RuCuAl4 (#123) by PBEsol -> lattice parameter a 4.267 angstrom, c 5.396 angstrom
In2Ga2P3As (Cm) by PBE -> lattice parameter a 7.082 angstrom, lattice parameter b 4.091 angstrom, c 13.65 angstrom, calculated density 4.579 g/cc, average distance from each atom to its closest neighbor 2.464 angstrom, average distance from Ga to its 4 nearest neighbors 2.450 angstrom
HfGeO4 (#65), silver at the germanium position, 1/4 substitution by PBE -> lattice parameter a 6.589 angstrom, lattice parameter b 6.714 angstrom, c 3.138 angstrom, average of the 6 shortest interatomic distances from the doping site 2.131 angstrom, relative change in volume per atom 2.712 %
Nb2WVO8 (#10), fluorine at the oxygen position (next to 2 Nb and 1 W), 1/16 substitution by LDA -> lattice parameter a 4.805 angstrom, lattice parameter b 2.801 angstrom, c 9.615 angstrom, average of the 3 shortest interatomic distances from the doping site 2.167 angstrom, relative change in volume per atom 0.142 %
BaMg2Bi2 (#164), tin at the bismuth position, 16.7% Sn doping by r2SCAN -> lattice parameter a 4.855 angstrom, c 8.337 angstrom, average of the 4 shortest interatomic distances from the doping site 2.904 angstrom, relative change in volume per atom -0.378 %
GeSi5C5Sn (#8), antimony at the silicon position (next to 3 C), 1/15 substitution by PBEsol -> lattice parameter a 5.705 angstrom, lattice parameter b 10.05 angstrom, c 5.758 angstrom, average of the 3 shortest interatomic distances from the doping site 2.110 angstrom, relative change in volume per atom 2.227 %
ordered In0.25Ga0.75P (#160), silicon at the gallium position (site 3 of 3), +3% biaxial strain in the (0001) plane (cubic {111}), 1 in 12 substituted by PBEsol -> lattice parameter a 4.036 angstrom, c 37.67 angstrom, average of the 4 shortest interatomic distances from the doping site 2.336 angstrom, relative change in volume per atom -0.856 %
ordered HgSe0.5Te0.5 (#156) by PBEsol -> lattice parameter a 4.477 angstrom, c 7.333 angstrom
rock salt LiH by PBEsol -> lattice parameter a 3.974 angstrom, calculated density 0.841 g/cc, average distance from each atom to its closest neighbor 1.987 angstrom, average distance from Li to its 6 nearest neighbors 1.987 angstrom; vs experimental value: a = 4.083 Å (rock-salt, 298 K, natural lithium, x-ray diffraction), density 0.8 g/cm³ (rock-salt)
ordered In0.375Al0.625P (#8), selenium at the phosphorus position (site 8 of 8), 1/16 substitution by PBEsol -> lattice parameter a 26.02 angstrom, lattice parameter b 3.985 angstrom, c 6.915 angstrom, average of the 4 shortest interatomic distances from the doping site 2.578 angstrom, relative change in volume per atom 0.788 %
Zn4S2SeTe (#25), chlorine at the sulfur position (site 1 of 2), biaxial ε_∥ = -3% on (010) ≡ {100}_tet, 25% Cl by PBEsol -> lattice parameter a 3.861 angstrom, lattice parameter b 4.251 angstrom, c 10.79 angstrom, average of the 4 shortest interatomic distances from the doping site 2.566 angstrom, relative change in volume per atom 4.200 %
hexagonal Ta2N (#162) by PBE -> lattice parameter a 5.314 angstrom, c 4.957 angstrom, calculated density 15.45 g/cc, average distance from each atom to its closest neighbor 2.156 angstrom, average distance from N to its 6 nearest neighbors 2.165 angstrom; vs experimental value: a = 5.285, c = 4.919 Å; Ta2N (phase not stated): density 15.46 g/cm³ (300 K)
KLaTi2O6 (#123) by r2SCAN -> lattice parameter a 3.906 angstrom, c 7.839 angstrom
NbNi3 (#59), tantalum at the niobium position, 1/8 substitution by PBEsol -> lattice parameter a 4.194 angstrom, lattice parameter b 5.047 angstrom, c 4.497 angstrom, average of the 12 shortest interatomic distances from the doping site 2.574 angstrom, relative change in volume per atom -0.009 %
ordered In0.5Ga0.5P (#8), hafnium at the indium position (site 1 of 2), 11.1% Hf doping by PBEsol -> lattice parameter a 6.925 angstrom, lattice parameter b 12.05 angstrom, c 6.897 angstrom, average of the 4 shortest interatomic distances from the doping site 2.495 angstrom, relative change in volume per atom 0.407 %
NaHg2, (10-10) film, about 14 Å thick by PBE -> lattice parameter a 3.319 angstrom, lattice parameter b 5.189 angstrom, average distance from each atom to its closest neighbor 3.152 angstrom, out-of-plane distance between the outermost atoms 12.49 angstrom